Calculated properties

HSE gives RhLaAs (space group P63/mmc, No. 194) a ΔH_f of -1.34 eV/atom. GGA-PBEsol gives CdMg3O4 (space group Pmmm, No. 47) (-0.75% uniaxial strain along [100]) an ε(0) of 16.6. As measured, LiIO3 (P63) at ambient pressure has a volume of 13.44 Å³/atom (diffraction). PET-MAD-S 1.6+D3(BJ) (machine-learned potential) gives LiIO3 (space group P63) (at 5 GPa) a volume of 11.6 A^3/atom. GGA-PBEsol predicts that CrNb5 (space group Cmmm, No. 65) has a compression modulus of 189 GPa. r2SCANh predicts that Hf3S5Te (space group R3, No. 146) has a calculated band gap of 1.57 eV. GGA-PBEsol gives Au2SbTe (space group Amm2, No. 38) a compression modulus of 49 GPa. r²SCAN predicts that Al2In2N3P (space group Cm, No. 8) (+0.5% uniaxial strain along [001]) has a length of lattice vector a of 12.73 Å, a b-axis lattice constant of 3.501 Å, a unit-cell parameter c of 6.069 Å, a crystal density of 4.890 g/cm³, an average nearest-neighbor distance ⟨d_NN⟩ of 2.021 Å and a distance from phosphorus to the closest atom in its first coordination shell of 2.269 Å. GGA-PBEsol gives GaCuNi2 (space group P4/mmm, No. 123) an electronic DOS in a window of about ±0.2 eV centered on the Fermi energy of 0.310 states/eV per atom, a Hill-averaged shear modulus G_H of 84.44 GPa, an E_Hill of 221.0 GPa, an elastic stiffness constant C11 of 277.7 GPa, an elastic stiffness constant C12 of 130.8 GPa and an elastic stiffness constant C13 of 167.2 GPa. rVV10 gives HfPtSe3Te (space group P3m1) a volume of 25.6 A^3/atom. PET-OMat-S (machine-learned potential) predicts that In4NP3 (space group Pmm2, No. 25) has a volume of 23.5 A^3/atom. DD-RSH-CAM predicts that K4ZnSb2 (space group R-3m) has a calculated band gap of 1.86 eV. PET-MAD-S 1.6 (machine-learned potential) predicts that Hg2CdMgS4 (space group Pm, No. 6) has a volume of 25.1 A^3/atom.